Calculated properties

WSSe [R3m, rhombohedral]
functional: PBE+D3(BJ)
V/N: 18.5 A^3/atom

rhombohedral KNbO3 [R3m]
functional: HSE06@PBE
calculated band gap: 3.99 eV

Ba2HfNbO6 (barium hafnium niobium oxide) [P4/mmm, tetragonal]
functional: PBE
heat of formation: -3.11 eV per atom

Mg7ZnO8 (magnesium zinc oxide) [P2/m, monoclinic], at 4.5 GPa
functional: PBE
harmonic mean of the directional hole effective masses: 2.463 m_0

Pt2ZrTiS8, sheet, on the lattice of Hf2ZrTiS8
functional: HSEsol
calculated Eg (direct): 1.707 eV

Sn2GeC [Pm]
functional: PBE
heat of formation: 0.49 eV per atom

CrRuAs2 (chromium ruthenium arsenide) [Pmc2_1, orthorhombic]
functional: SCAN
net magnetization: 0.72 Bohr magnetons per atom

Sc2InAlO6 (scandium indium aluminum oxide) [P-6m2, hexagonal]
functional: r²SCAN
conduction-band effective mass: 0.60 m_0

In2Ga8As5Sb5 [Cm]
functional: PET-OMat-S (machine-learned potential)
V/N: 28.0 A^3/atom

LiPd intermetallic [P-6m2, hexagonal], +1.5% biaxial strain in the (10-10) plane
functional: PBE
V/N: 14.4 A^3/atom
experiment: unstrained LiPd (P-6m2): volume 13.76 Å³/atom (diffraction)

AlB4N3P2 [Cm, monoclinic]
functional: GFN1-xTB (tight binding)
conduction-band effective mass: 1.27 m_0

Ba2ZrTiO6 (barium zirconium titanium oxide) [Pmm2, orthorhombic], -2% biaxial strain in the (001) plane
functional: PBEsol
V/N: 13.6 A^3/atom

GeC [Pm, monoclinic], -0.5% uniaxial strain along [100]
functional: PBE
calculated band gap: 0.00 eV

GeC5Si2 [Cm]
functional: r²SCAN
lattice parameter a: 9.864 Å
lattice parameter b: 2.990 Å
cell parameter along the c axis: 5.222 Å
ρ_calc: 4.128 g/cm³
avg. NN distance rNN: 1.745 Å
lattice angle β of the conventional cell: 99.39 degrees

RuAuGe2 (ruthenium gold germanide) [Pmn2_1, orthorhombic]
functional: PET-OMat-S (machine-learned potential)
V/N: 16.9 A^3/atom

LiMg7 intermetallic [P-6m2, hexagonal]
functional: PET-OMat-S (machine-learned potential)
G_VRH: 19.30 GPa
Young's modulus (Voigt–Reuss–Hill average): 48.00 GPa
elastic tensor component C11: 56.85 GPa
elastic tensor component C12: 21.24 GPa
elastic tensor component C13: 15.50 GPa
elastic tensor component C33: 62.27 GPa

YVAs2 (yttrium vanadium arsenide) [P4/mmm, tetragonal], -1.5% biaxial strain in the (001) plane
functional: LDA
average DOS within approximately ±0.4 eV of the Fermi level: 0.759 states/eV per atom
largest local magnetic moment (spin contribution): 2.207 Bohr magnetons

BiI2 (bismuth iodide) [I4/mmm, tetragonal]
functional: vdW-DF-cx
calculated band gap: 0.00 eV

BePb3S3Se [R3m, rhombohedral]
functional: PBEsol
calculated band gap: 0.41 eV

zinc-blende TiC [F-43m, cubic]
functional: GW (G0W0@LDA)
calculated Eg (direct): 0.794 eV

SrAl2PbO6 [P4/mmm]
functional: r2SCAN+rVV10
remark: doubtful: the average over energy may be far from the value at the Fermi level itself, and can even change the other way
average DOS within approximately ±0.2 eV of the Fermi level: 0.481 states/eV per atom

Li2GeS3 [Cc], +2.25% shear strain between [001] and [010]
functional: LDA
remark: doubtful
harmonic mean of the directional hole effective masses: 0.764 m_0

Pb2SnTiO6 (lead tin titanium oxide) [P4mm, tetragonal], -1% biaxial strain in the (001) plane
functional: r²SCAN
V/N: 13.2 A^3/atom

Li3Zn intermetallic [Fm-3m, cubic]
functional: LDA
average DOS within approximately ±0.2 eV of the Fermi level: 0.440 states/eV per atom
average band velocity magnitude at EF: 7.481 10⁵ m/s
G_VRH: 10.45 GPa
Young's modulus (Voigt–Reuss–Hill average): 27.98 GPa
elastic tensor component C11: 32.05 GPa
elastic tensor component C12: 27.20 GPa

Li2TaNbO6 [R-3], +1.5% uniaxial strain along [1-100]
functional: SevenNet-l3i5 (machine-learned potential)
total energy per atom referenced to zero strain: 1.482 meV atom⁻¹
uniaxial stress (tension positive): 2.864 GPa

SnSi4C [Cm, monoclinic], -1.5% biaxial strain in the (010) plane
functional: PBE
total energy per atom referenced to zero strain: 5.393 meV atom⁻¹
average of the two in-plane principal stresses (tension taken as positive): -2.957 GPa

alpha-Zr [P63/mmc], +1% biaxial strain in the (10-10) plane
functional: MACE-MPA-0 (machine-learned potential)
total energy per atom referenced to zero strain: 2.116 meV atom⁻¹
average of the two in-plane principal stresses (tension taken as positive): 1.441 GPa

W2SSe3 [P-6m2], P-6m2 order with 20% unlike pairs
functional: PBE+D3(BJ)
ρ_calc: 9.165 g/cm³
avg. NN distance rNN: 2.495 Å
lattice parameter a: 3.247 Å
cell parameter along the c axis: 25.26 Å

Ti2N2O [Cmc2_1, orthorhombic]
functional: PBEsol
conduction-band effective mass: 0.91 m_0

YSc2N3 (yttrium scandium nitride) [I4/mmm, tetragonal], +2.4% biaxial strain in the (001) plane
functional: r²SCAN
total energy per atom referenced to zero strain: 16.55 meV atom⁻¹
average of the two in-plane principal stresses (tension taken as positive): 8.595 GPa

MgSnO2 (magnesium tin oxide) [P4mm, tetragonal]
functional: vdW-DF2
heat of formation: -2.10 eV per atom

beta-TaNO
functional: MS2
remark: doubtful: it includes the strain energy of another functional's geometry
heat of formation: -2.01 eV per atom